| formula | space group | system | functional | remark | result | lab value |
|---|---|---|---|---|---|---|
| ScAl7N8(021) slab | Cm | - | r²SCAN+rVV10 | - | surface energy 2.32 J/m² | - |
| BeZnSn2As4 | I-4 | - | hybrid DFT (HSE06) | - | calculated least direct gap 1.15 eV | - |
| TiCuSi | Pnma | - | DFT (r2SCAN) | - | net magnetic moment 0.00 μB per atom | - |
| lithium metagermanate | C2/c | - | hybrid DFT (HSE06) | - | volume 8.4 Å³ per atom | Li2GeO3 (Cmc21): volume 10.66 Å³/atom (diffraction) |
| lead disulfide | P-3m1 | - | HSE06+D3 | - | calculated band gap 0.84 eV | - |
| MnVO4 | Cmcm | - | r²SCAN+U | - | shear modulus 41 GPa; Young's modulus 109 GPa | - |
| Sr4Se3S | Pm-3m | - | r²SCAN+rVV10 | - | calculated band gap 2.65 eV | - |
| SrAg2O2 | I41/amd | - | TASK | - | calculated excess of the least direct gap over the band gap in TASK 0.00 eV | - |
| Ti2VMo2(11-20) slab | R-3m | - | DFT (r2SCAN) | - | work function 4.44 eV | - |
| Sb3AsS6 | Pmc21 | - | Pollmann-Büttner model on r²SCAN+rVV10, with the ions' screening | - | binding energy of the direct exciton with the ions' screening 0.0031 eV; radius of the direct exciton with the ions' screening 40.5 Å | - |
| Mg2SnGeAs4 | I-4 | - | hybrid DFT (HSE06) | - | calculated band gap 1.44 eV | - |
| pseudocubic Si3P4 | P-43m | - | DFT (r2SCAN) | - | density 2.63 g/cm³; energy above competing phases 31 meV/atom; cohesive energy 4.08 eV/atom | - |
| NdIrGe | Pnma | - | DFT (r2SCAN) | - | formation energy -0.90 eV per atom | - |
| Mg2Si2Sb3P(310) slab | C2 | - | DFT (r2SCAN) | may be polar | surface energy 0.64 J/m² | - |
| MgSiAsP | Cc | - | r²SCAN+rVV10 | - | volume 21.9 Å³ per atom | - |
| HgCd3Te4 | P-43m | - | Boltzmann equation in r²SCAN+rVV10 | - | share of the lattice thermal conductivity that is tunnelling between modes at 300 K by the Boltzmann equation in r2SCAN 8.00 %; ratio of the best direction's lattice thermal conductivity to the worst's at 300 K by the Boltzmann equation in r2SCAN 1.00; lattice thermal conductivity in its worst direction at 300 K by the Boltzmann equation in r2SCAN 1.24 W/(m K); mean width of the phonons, as a share of their frequency, at 300 K by the Boltzmann equation in r2SCAN 4.10 %; mean lattice thermal conductivity in r2SCAN with dispersion forces at 300 K 1.24 W/(m K) | - |
| Mg3Ge9B36C | R3m | - | DFT (r2SCAN) | - | shear modulus 115 GPa; Young's modulus 277 GPa | - |
| Hf3Ni3Sb4 | I-43d | - | hybrid DFT (HSE06) | - | calculated band gap 0.78 eV | - |
| Zr4CuGe | P4/mcc | - | DFT (r2SCAN) | - | bulk modulus 119 GPa | - |
| defect chalcopyrite cadmium gallium sulfide | I-4 | - | DFT (r2SCAN) | - | volume 22.9 Å³ per atom | volume 22.37 Å³/atom (diffraction) |
| TlGe3SbTe5 | R3m | - | r²SCAN+rVV10 | - | lattice thermal conductivity along a at 300 K by the Boltzmann equation in r2SCAN 1.06 W/(m K); lattice thermal conductivity along b at 300 K by the Boltzmann equation in r2SCAN 1.06 W/(m K); lattice thermal conductivity along c at 300 K by the Boltzmann equation in r2SCAN 0.53 W/(m K); free path beyond which half of the heat is carried at 300 K by the Boltzmann equation in r2SCAN 4.2 nm; mean lattice thermal conductivity with one isotope of each element at 300 K by the Boltzmann equation in r2SCAN 0.88 W/(m K); share of the heat-carrying phonons' scattering that is by four-phonon collisions at 300 K by the Boltzmann equation in r2SCAN 14.8 % | - |
| Ti3CuO | Cmcm | - | r²SCAN+DMFT at 600 K with no U on the anions | - | weight of the conductivity under 0.5 eV by DMFT, as a share of the bands' 95 %; daylight transmittance of a metal's 10 nm film by DMFT 24 %; solar absorptance of a flat surface by DMFT 43.2 %; absorption coefficient at 5000 nm by DMFT 25.9 per μm; reflectance at 5000 nm by DMFT 83 %; paramagnet's gap in DMFT's optics 0.0 eV | - |
| SrBi3 | Pm-3m | (111) surface | DFT (r2SCAN) | - | surface energy 0.40 J/m² | - |
| PbBi2S4 | Pnma | - | r²SCAN+rVV10 | - | net magnetic moment 0.00 μB per atom | - |